r²SCAN predicts that YTaOsPtSb2 (space group Pmn21, orthorhombic) has a V/N of 21.7 Å³/atom. HSE gives orthorhombic BaSi2 (space group Pnma) a V/N of 29.1 Å³/atom. As measured, it has a volume of 29.03 Å³/atom (diffraction). r²SCAN gives KBiO2 (space group C2/c, monoclinic) a V/N of 19.1 Å³/atom. In experiments on it, the volume is 18.92 Å³/atom (diffraction). r2SCAN+U predicts that Cs3MnO4 (space group I-42m, tetragonal) has a V/N of 23.9 Å³/atom. r2SCAN+U predicts that Na3Li2Cu3Ti4O12 (space group C2/m, monoclinic) has a V/N of 11.0 Å³/atom. r²SCAN gives ilmenite-type LiNbO3 (space group R-3, rhombohedral) a V/N of 11.1 Å³/atom. Experimentally, LiNbO3 (R-3) has a volume of 11.26 Å³/atom (diffraction). r²SCAN gives MoTcSi (space group P-62m, hexagonal) a V/N of 14.0 Å³/atom. r²SCAN predicts that V3CrCoB4 (space group Cm, monoclinic) has a V/N of 8.9 Å³/atom. r²SCAN gives CaN4 (space group P4/mbm, tetragonal) a V/N of 12.9 Å³/atom. r2SCAN+rVV10 predicts that NaAcS2 (space group R-3m, rhombohedral) has a V/N of 26.9 Å³/atom. HSE06+D3 gives MgMo2(OH)Te4Br (space group P3m1, trigonal) a V/N of 19.6 Å³/atom. r²SCAN predicts that GdAlNb2O6 (space group C2) has a V/N of 12.4 Å³/atom. r2SCAN+rVV10 gives PbSe4 (space group P212121) a V/N of 28.3 Å³/atom. r²SCAN predicts that HfGeS4 (space group C2/m, monoclinic) has a V/N of 24.5 Å³/atom. r²SCAN predicts that CuPt3BS5 (space group P2221, orthorhombic) has a V/N of 16.8 Å³/atom. r2SCAN+rVV10 predicts that LaIrC2 (space group P41) has a V/N of 15.1 Å³/atom. r²SCAN predicts that Mo3AlGe5 (space group C2, monoclinic) (no spin) has a V/N of 15.0 Å³/atom. r²SCAN predicts that Hf4CN3 (space group R-3m, rhombohedral) has a V/N of 11.8 Å³/atom. rev-vdW-DF2 gives vacancy-ordered double perovskite Cs2TeCl6 a V/N of 31.4 Å³/atom. In experiments on it, the volume is 31.69 Å³/atom (diffraction). r²SCAN gives CaNiIn2 (space group Cmcm) a V/N of 21.3 Å³/atom. r2SCAN+rVV10 predicts that NaAlF4 (space group Cmcm, orthorhombic) has a V/N of 11.6 Å³/atom. When it is measured, the volume is 11.84 Å³/atom (diffraction). GGA-PBEsol gives Re2IrAl2 (space group I4/mmm, tetragonal) a V/N of 13.8 Å³/atom. r²SCAN gives LaScO3 (space group R3c) a V/N of 13.3 Å³/atom. As measured, LaScO3 (Pnma) has a volume of 13.31 Å³/atom (diffraction). r²SCAN predicts that Ni2MnS3 (space group R3m) has a V/N of 15.0 Å³/atom.